DFT results

## Mo3W2 in Fmmm
PET-MAD-S 1.6 (machine-learned potential) results
volume: 16 A^3/atom

## Bi3SbSeTe5 in Pm, uniaxially strained by -0.8% along [100]
PBE0@PBE results
calculated smallest valence-to-conduction band gap at the same k-point: 1.052 eV

## Hf4N5Zr in I4/m, under biaxial strain of -1.6% in the (001) plane
PBEsol results
volume: 11 A^3/atom

## post-perovskite CaIrO3, under biaxial strain of +1.6% in the (001) plane
SevenNet-l3i5 (machine-learned potential) results
volume: 12 A^3/atom
expt.: unstrained CaIrO3 (Cmcm): volume 11.31 Å³/atom (293 K, diffraction)

## Hf5C2N3 in R-3m, -4.5% biaxial strain in the (0001) plane
PBE results
volume: 11 A^3/atom

## ReS4W in P-6m2, 2 GPa
rev-vdW-DF2 results
a-axis lattice constant: 3.144 angstrom
c: 11.97 angstrom
mass per unit volume: 8.072 g/cm3
average distance from each atom to its closest neighbor: 2.407 angstrom

## Cd2S2SeZn in P3m1, (0001) biaxial strain, ε∥ = +2.25%, ε⊥ = 0
PBEsol results
electron band mass: 0.10 m_e

## AuCuO2 in R-3m
PBE results
volume: 15 A^3/atom